Simulation summary

According to PET-OMat-S (machine-learned potential), orthorhombic Ga2Zn2VZrHf2 (C222) has a volume of 17.3 Å³/atom.
At the r2SCAN+D4 level, MgZn5O6 (P-3m1) shows a volume of 9.6 Å³/atom.
According to mBEEF, CaLa (P4/nmm) has a volume of 40.4 Å³/atom.
According to r2SCAN, hexagonal Pb2PtRhTi2 (P-6m2) has a volume of 18.1 Å³/atom.
According to r2SCAN, trigonal Ga2NP (P3m1) has a volume of 15.6 Å³/atom.
According to LDA, rhombohedral LiK2Sb (R3m) has a volume of 30.2 Å³/atom.
At the r2SCAN level, Cs2Cd2SnTe4 (C2/m) shows a volume of 38.9 Å³/atom.
According to LDA, cubic PdLi2Sb (F-43m) has a volume of 15.1 Å³/atom.
At the r2SCAN level, MgYIr2Ga2 (P-3m1) shows a volume of 17.6 Å³/atom.
According to PET-OMat-S (machine-learned potential), trigonal ordered MnSe0.125Te0.875 (P3m1) (remark: not the ground state) has a volume of 31.5 Å³/atom.
At the r2SCAN level, orthorhombic BiEu2Sb2 (Immm) shows a volume of 31.7 Å³/atom.
At the PET-OMat-S+D3(BJ) (machine-learned potential) level, trigonal YKS2 (P-3m1) shows a volume of 25.5 Å³/atom. Measurements on YKS2 (R-3m) find a volume of 25.54 Å³/atom (293 K, diffraction).
At the PBEsol level, KRbZrClI3Br2 (P1) shows a volume of 36.5 Å³/atom.
According to PBEsol, tetragonal Cu2PdFe (P4mm) (+1% [100] uniaxial strain) has a volume of 12.3 Å³/atom.
At the PET-OMat-S (machine-learned potential) level, Ru2TiAl3 (Amm2) shows a volume of 14.5 Å³/atom.
At the r2SCAN+D3(BJ) level, trigonal V2TiSrO8 (P-3m1) shows a volume of 14.4 Å³/atom.